Simulation summary

GeO2 (P6_422)
functional: PBEsol
crystal density: 3.463 g/cm³
unit-cell parameter a: 5.408 angstrom
experiment: GeO2 (phase not stated): density = 4.25 g/cm³

ZrGeO4 (P-4m2)
functional: PBE
crystal density: 5.718 g/cm³
mean nearest-neighbour (NN) spacing: 1.960 angstrom
unit-cell parameter a: 3.465 angstrom
cell parameter along the c axis: 5.512 angstrom
average distance from the Ge site to its 4 nearest neighbors: 1.930 angstrom

MnGa4 (Im-3m), +1.2% biaxial strain in the (001) plane
functional: PBE
crystal density: 6.175 g/cm³
mean nearest-neighbour (NN) spacing: 2.443 angstrom
shortest bond length from Ga to its first coordination sphere: 2.443 angstrom
longest Ga bond length in the first coordination shell: 2.443 angstrom
out-of-plane strain normal to (001): -0.766 %

PdPtGe2 (P4mm), started as Pmm2
functional: PBEsol
crystal density: 11.91 g/cm³
mean nearest-neighbour (NN) spacing: 2.527 angstrom
unit-cell parameter a: 3.498 angstrom
cell parameter along the c axis: 5.090 angstrom
shortest Pt–X distance (X any atom): 2.526 angstrom

GaNbC2 (P6_3mc)
functional: PBE
crystal density: 5.583 g/cm³
mean nearest-neighbour (NN) spacing: 2.028 angstrom
unit-cell parameter a: 3.434 angstrom
cell parameter along the c axis: 10.87 angstrom
average distance from the Nb site to its 4 nearest neighbors: 2.060 angstrom

Sc3Ga2N5 (R-3m)
functional: PBEsol
crystal density: 5.450 g/cm³
mean nearest-neighbour (NN) spacing: 2.180 angstrom
unit-cell parameter a: 3.108 angstrom
cell parameter along the c axis: 37.62 angstrom
average distance from the Ga site to its 6 nearest neighbors: 2.155 angstrom

ScZnGaC2 (P-4m2)
functional: PBEsol
crystal density: 4.952 g/cm³
mean nearest-neighbour (NN) spacing: 2.210 angstrom
unit-cell parameter a: 3.706 angstrom
cell parameter along the c axis: 4.982 angstrom
average distance from the Ga site to its 6 nearest neighbors: 2.345 angstrom

SbPbBiO6 (P312)
functional: PBE
crystal density: 7.364 g/cm³
mean nearest-neighbour (NN) spacing: 2.101 angstrom
unit-cell parameter a: 5.521 angstrom
cell parameter along the c axis: 5.415 angstrom
average distance from the Bi site to its 6 nearest neighbors: 2.137 angstrom

CsC8 (P6/mmm)
functional: PBEsol
crystal density: 3.002 g/cm³
mean nearest-neighbour (NN) spacing: 1.638 angstrom
unit-cell parameter a: 4.958 angstrom
cell parameter along the c axis: 5.950 angstrom
average distance from the Cs site to its 12 nearest neighbors: 3.301 angstrom

Ga3Zn (Pm-3m)
functional: PBEsol
crystal density: 6.814 g/cm³
mean nearest-neighbour (NN) spacing: 2.871 angstrom
unit-cell parameter a: 4.060 angstrom
average distance from the Ga site to its 12 nearest neighbors: 2.871 angstrom

Cu6SnPb (Pmm2)
functional: PBEsol
crystal density: 10.17 g/cm³
mean nearest-neighbour (NN) spacing: 2.582 angstrom
unit-cell parameter a: 4.237 angstrom
length of lattice vector b: 5.529 angstrom
cell parameter along the c axis: 4.931 angstrom
average distance from the Pb site to its 12 nearest neighbors: 2.816 angstrom

PbZn3Te4 (P3m1)
functional: PBE
crystal density: 5.681 g/cm³
mean nearest-neighbour (NN) spacing: 2.734 angstrom
unit-cell parameter a: 4.408 angstrom
cell parameter along the c axis: 15.87 angstrom
average distance from the Pb site to its 4 nearest neighbors: 3.155 angstrom

fluorite-type NiSi2
functional: PBEsol
crystal density: 4.874 g/cm³
mean nearest-neighbour (NN) spacing: 2.334 angstrom
unit-cell parameter a: 5.389 angstrom
average distance from the Ni site to its 8 nearest neighbors: 2.334 angstrom
experiment: density = 4.83 g/cm³ (cubic, 298 K), a = 5.406 Å (cubic)

OsBC (P-6m2)
functional: PBE
crystal density: 12.58 g/cm³
mean nearest-neighbour (NN) spacing: 1.945 angstrom
unit-cell parameter a: 2.708 angstrom
cell parameter along the c axis: 4.430 angstrom
average distance from the Os site to its 12 nearest neighbors: 2.709 angstrom

HfSi2C3 (P3m1)
functional: PBEsol
crystal density: 6.175 g/cm³
mean nearest-neighbour (NN) spacing: 1.936 angstrom
unit-cell parameter a: 3.217 angstrom
cell parameter along the c axis: 8.123 angstrom
average distance from the Hf site to its 4 nearest neighbors: 2.115 angstrom

ZnPb2SiO5 (P3m1)
functional: rev-vdW-DF2
crystal density: 7.515 g/cm³
mean nearest-neighbour (NN) spacing: 2.069 angstrom
unit-cell parameter a: 3.162 angstrom
cell parameter along the c axis: 15.01 angstrom
average distance from the Si site to its 6 nearest neighbors: 1.991 angstrom

Cs2TaVS6 (Fm-3m)
functional: PBE
crystal density: 4.982 g/cm³
mean nearest-neighbour (NN) spacing: 2.615 angstrom
unit-cell parameter a: 9.726 angstrom
average distance from the V site to its 6 nearest neighbors: 2.402 angstrom

SrAl2TiO6 (P4/mmm)
functional: PBEsol
crystal density: 4.799 g/cm³
mean nearest-neighbour (NN) spacing: 1.966 angstrom
unit-cell parameter a: 3.670 angstrom
cell parameter along the c axis: 7.332 angstrom
average distance from the Ti site to its 12 nearest neighbors: 2.477 angstrom

HfTiSi4N8 (Pm)
functional: PBEsol
crystal density: 4.525 g/cm³
mean nearest-neighbour (NN) spacing: 1.767 angstrom
unit-cell parameter a: 7.774 angstrom
length of lattice vector b: 3.019 angstrom
cell parameter along the c axis: 7.789 angstrom
conventional unit cell angle β: 115.2 °

L12 TaIr3 (Pm-3m)
functional: PBE
crystal density: 20.82 g/cm³
mean nearest-neighbour (NN) spacing: 2.775 angstrom
unit-cell parameter a: 3.924 angstrom
average distance from the Ir site to its 12 nearest neighbors: 2.775 angstrom
experiment: density = 20.6 g/cm³ (approximate), a = 3.886 Å (diffraction)

In3Li5O4 (C2/m)
functional: PBE
crystal density: 4.331 g/cm³
mean nearest-neighbour (NN) spacing: 2.021 angstrom
unit-cell parameter a: 9.545 angstrom
length of lattice vector b: 6.577 angstrom
cell parameter along the c axis: 6.156 angstrom
conventional unit cell angle β: 118.5 °

Ga2TeSe (R3m)
functional: PBE+D3(BJ)
remark: doubtful
crystal density: 5.268 g/cm³

Ga3Ni2 (P-3m1)
functional: PBE
crystal density: 7.659 g/cm³
mean nearest-neighbour (NN) spacing: 2.452 angstrom
unit-cell parameter a: 4.076 angstrom
cell parameter along the c axis: 4.919 angstrom
average first-shell bond length around the Ga site: 2.647 angstrom
experiment: a = 4.054, c = 4.882 Å (β', trigonal or hexagonal)

ScGaZnO4 (R3m)
functional: PBE
crystal density: 4.946 g/cm³
mean nearest-neighbour (NN) spacing: 1.990 angstrom
unit-cell parameter a: 3.312 angstrom
cell parameter along the c axis: 25.87 angstrom
average distance from the Sc site to its 6 nearest neighbors: 2.161 angstrom

BaCaHf2O6 (Imm2)
functional: PBE
crystal density: 7.483 g/cm³
mean nearest-neighbour (NN) spacing: 2.179 angstrom
unit-cell parameter a: 5.870 angstrom
length of lattice vector b: 8.187 angstrom
cell parameter along the c axis: 5.822 angstrom
average distance from the Hf site to its 6 nearest neighbors: 2.098 angstrom

SiO2 (P6_222)
functional: r²SCAN
crystal density: 2.433 g/cm³
mean nearest-neighbour (NN) spacing: 1.609 angstrom
unit-cell parameter a: 5.062 angstrom
cell parameter along the c axis: 5.544 angstrom
shortest Si–X distance (X any atom): 1.609 angstrom
experiment: density = 2.53 g/cm³ (β-quartz), a = 5.01, c = 5.446 Å (β-quartz)

Pd3Au2InSn2 (Pmm2)
functional: PBEsol
crystal density: 12.44 g/cm³
mean nearest-neighbour (NN) spacing: 2.804 angstrom
unit-cell parameter a: 4.627 angstrom
length of lattice vector b: 6.215 angstrom
cell parameter along the c axis: 4.946 angstrom
average distance from the In site to its 12 nearest neighbors: 2.978 angstrom

FePdOSe (Pm)
functional: LDA
crystal density: 8.331 g/cm³
mean nearest-neighbour (NN) spacing: 2.020 angstrom
unit-cell parameter a: 5.032 angstrom
length of lattice vector b: 2.980 angstrom
cell parameter along the c axis: 7.038 angstrom
conventional unit cell angle β: 103.7 °

MoReTe4 (P-6m2)
functional: rev-vdW-DF2
crystal density: 8.602 g/cm³
mean nearest-neighbour (NN) spacing: 2.719 angstrom
unit-cell parameter a: 3.588 angstrom
cell parameter along the c axis: 13.72 angstrom
average distance from the Te site to its 3 nearest neighbors: 2.719 angstrom

TiO2 (Fd-3m), -2.4% biaxial strain in the (001) plane
functional: PBEsol
crystal density: 1.849 g/cm³
mean nearest-neighbour (NN) spacing: 1.801 angstrom
shortest bond length from O to its first coordination sphere: 1.801 angstrom
longest O bond length in the first coordination shell: 1.801 angstrom
out-of-plane strain normal to (001): 3.701 %
experiment: unstrained TiO2 (rutile, P42/mnm): density = 4.2 g/cm³ (specific gravity)

Ge2ZrHfO6 (P4/mmm)
functional: PBE
crystal density: 6.095 g/cm³
mean nearest-neighbour (NN) spacing: 2.221 angstrom
unit-cell parameter a: 4.113 angstrom
cell parameter along the c axis: 8.229 angstrom
average distance from the Ge site to its 12 nearest neighbors: 2.909 angstrom

Mg2CdZnO4 (P4/mmm), P4mm order with 57% unlike pairs
functional: PBE
crystal density: 5.460 g/cm³
mean nearest-neighbour (NN) spacing: 2.112 angstrom